Computed values

crystal	space group	case	functional	remark	result	expt.
Ni5HfSc4	P4/mmm	-	DFT-HSE06	-	density of electronic states g(E) within roughly 0.2 eV on either side of the Fermi level 0.545 states/eV per atom	-
NbMo2TiC4	P-1	neutral niobium monovacancy, calculated in a cell of 32 atoms	r2SCAN+D3(BJ)-ATM	-	density of electronic states g(E) within roughly 0.4 eV on either side of the Fermi level 0.324 states/eV per atom	-
LuSi2TaO8	I-4m2	-	DD-r2SCANH+SOC	-	computed widest band gap in the vicinity of the Fermi level 6.349 eV; computed ε(lowest unoccupied) − ε(highest occupied) 6.349 eV	-
In2La6C	Fm-3m	neutral native indium interstitial, calculated in a cell of 36 atoms	DFT-r2SCAN	-	density of electronic states g(E) within roughly 0.4 eV on either side of the Fermi level 0.895 states/eV per atom	-
Al2GaN3	C2/m	neutral antisite gallium on the aluminum sublattice (site 1 of 2), calculated in a cell of 48 atoms	DFT-HSE06	-	computed widest band gap in the vicinity of the Fermi level 4.047 eV; computed ε(lowest unoccupied) − ε(highest occupied) 4.047 eV	Al2GaN3 (alloy, P63mc): band gap 4.87 eV (film, optical transmittance and reflectance)
Ag2KFrTe2	P-3m1	sulfur incorporated on the tellurium sublattice, substituted fraction x = 1/8	DFT-HSE06	doubtful: it includes the strain energy of another functional's geometry	substitution energy 0.35 eV	-
K2LiRhF6	Fm-3m	-	PBEsol+DMFT	-	maximum dynamically screened moment of a d shell in the paramagnetic state 0.000 Bohr magnetons; maximum equal-time d-shell moment 0.792 Bohr magnetons	-
Cs2MnBr6	Fm-3m	-	DFT-PBEsol	-	average volume per atom 32.5 Å3/atom	-